In experiments on C (Fd-3m), the volume is 5.67 Å³/atom (323 K, diffraction). When rhombohedral carbon [R-3m] is calculated with r2SCAN+rVV10, the volume is 8.9 Å³ per atom.

We ran DFT (LDA) on rhombohedral ordered AlP0.5As0.5 [R3m] and found that its lowest optical phonon at the zone centre (negative if imaginary) is 86.46 cm⁻¹ and its mean electronic relative permittivity is 8.865.

We ran DFT-r2SCAN on monoclinic ordered Ge0.25Si0.75 [P2/m] and found that its shear modulus (Hill average) is 66.17 GPa, its Young's modulus (Hill average) is 159.8 GPa, its Poisson's ratio (Hill average) is 0.207, its Vickers hardness (empirical estimate) is 9.992 GPa and its longitudinal speed of sound in a polycrystal is 7.553 km/s.

We ran HSE06@PBE on monoclinic GeSn2N4 [P2_1/m] and found that its theoretical smallest direct gap is 2.001 eV.

We ran SevenNet-0 (machine-learned potential) on an atomically thin sheet of copper(II) oxide (on the lattice of SnO) (remark: doubtful; without LO-TO splitting) and found that its top optical phonon is 493 cm⁻¹.

In experiments on unstrained Ta2O5 (Pmmm), the volume is 12.73 Å³/atom (diffraction). When orthorhombic tantalum(V) oxide [Cmmm] (+2% uniaxial strain along [010]) is calculated with PET-OMAD-S (machine-learned potential), the volume is 13.9 Å³ per atom.

We ran PET-OMat-S (machine-learned potential) on hexagonal Sn3P4 [P6_3/m] and found that its bulk modulus is 36 GPa.

When lonsdaleite germanium (+4.5% shear strain between [1-100] and [0001]) is calculated with DFT-HSE06 (remark: doubtful: the step to a band edge, which was taken from another method's bands, may not hold here), the theoretical band gap is 0.00 eV.

When MnCoP (Pnma) is measured, the net moment is 1.01 μB/atom (from the magnetisation). We ran DFT (LDA) on orthorhombic MnCoP [Pnma] and found that its net moment is 0.91 μB per atom.

When TiInP2 [P4/mmm] is calculated with rVV10, the energy of formation is -0.30 eV per atom.

We ran DFT (LDA) on trigonal MgCdZnO3 [P3m1] (-2% biaxial strain in the (11-20) plane) and found that its energy relative to the unstrained cell is 7.939 meV/atom and its mean in-plane stress, positive in tension is -6.117 GPa.

When Zr2HfGeSi2N8 [Cm] is calculated with MACE-MPA-0 (machine-learned potential), the energy of formation is -0.92 eV per atom.

When orthorhombic Fe3Ni5Pt8 [Amm2] is calculated with PET-OMat-S (machine-learned potential), the lowest optical phonon at the zone centre (negative if imaginary) is 56.67 cm⁻¹.

We ran DFT (LDA) on rhombohedral Ta2Si4C5 [R-3m] and found that its density of states within about 0.4 eV of the Fermi level is 0.183 states/eV per atom.

When an atomically thin sheet of indium monoiodide (-0.5% uniaxial strain in its plane, at right angles to a shortest lattice vector) is calculated with DFT-PBE, the ionization potential is 4.86 eV.

When cubic ordered Sc0.25In0.75N [Pm-3m] (-4.5% biaxial strain in the (001) plane) is calculated with MACE-MPA-0+D3(BJ) (machine-learned potential) (remark: without LO-TO splitting), the top optical phonon is 572 cm⁻¹.

We ran DFT-PBE on tetragonal EuNi2As2 [I4/mmm] and found that its largest spin moment on one atom is 6.474 μB.

We ran DFT (LDA) on monoclinic TiWAl6 [C2/m] (on the lattice of TiWGa6) and found that its density of states within about 0.2 eV of the Fermi level is 0.254 states/eV per atom.

When Sn3S2Se [C2/c] is calculated with DFT-PBE, the energy relative to the Immm order is -0.509 meV/atom.

In experiments on unstrained In2S3 (tetragonal defect spinel, I41/amd), the highest zone-centre phonon is 367 cm⁻¹ (Raman scattering). We ran PET-OMat-S+D3(BJ) (machine-learned potential) on rhombohedral indium sulphide [R-3m] (+1.5% biaxial strain in the (0001) plane, other dimensions held) (remark: without LO-TO splitting) and found that its top optical phonon is 278 cm⁻¹.

We ran PBE+D3 on trigonal ordered In0.75Al0.25Sb0.25As0.75 [P3m1] and found that its shear modulus (Hill average) is 24.21 GPa, its Young's modulus (Hill average) is 62.68 GPa, its elastic constant C11 is 83.39 GPa, its elastic constant C12 is 38.37 GPa, its elastic constant C13 is 27.23 GPa and its elastic constant C33 is 105.5 GPa.

When Cu2ZnZrS4 [I-42m] (-1.5% uniaxial strain along [001]) is calculated with DFT-PBEsol, the volume is 19.3 Å³ per atom.

When trigonal NaAgF2 [P3m1] is calculated with DFT-PBE, the energy of formation is -1.84 eV per atom.

When trigonal Pb3HfZr2S9 [P3m1] is calculated with MACE-MPA-0 (machine-learned potential), the lowest optical phonon at the zone centre (negative if imaginary) is -74.29 cm⁻¹.

When tetragonal LaSi2TaO8 [I-4m2] is calculated with DFT-PBEsol, the bulk modulus is 194 GPa.

We ran DFT-PBE on monoclinic InGa2Al3N6 [Cm] (at 8 GPa) and found that its longest distance from N to its first shell of neighbours is 2.106 Å and its change in volume is -4.183 %.

We ran DFT-PBE on an atomically thin sheet of Bi2Te2S and found that its theoretical smallest direct gap is 1.216 eV.

When monoclinic ordered W0.375Mo0.625N [Cm] (+1.5% uniaxial strain along [001], other dimensions held) is calculated with DFT-PBE (remark: doubtful), the energy relative to the unstrained cell is 4.600 meV/atom.

When rhombohedral Sc2AlN3 [R3] is calculated with DFT-PBEsol, the density is 3.605 g/cm³, the mean distance to the nearest neighbour is 2.007 Å, the lattice constant a is 6.146 Å, the lattice constant c is 13.43 Å and the mean distance from the Sc site to its 4 nearest neighbours is 2.109 Å.

In the lab, unstrained CoFe (Pm-3m) shows a volume of 11.66 Å³/atom (diffraction). We ran SCAN on orthorhombic CoFe [Cmmm] (+1% uniaxial strain along [001]) and found that its volume is 11.3 Å³ per atom.

When LiInSe2 [P-4m2] is calculated with DFT-PBEsol, the elastic constant C13 is 27.72 GPa, the elastic constant C33 is 41.22 GPa, the elastic constant C44 is 16.27 GPa, the Poisson's ratio (Hill average) is 0.330, the longitudinal speed of sound in a polycrystal is 3.451 km/s and the transverse speed of sound in a polycrystal is 1.740 km/s.

When tetragonal GeSb2S4 [I-4m2] is calculated with PET-OMat-S (machine-learned potential), the volume is 23.5 Å³ per atom.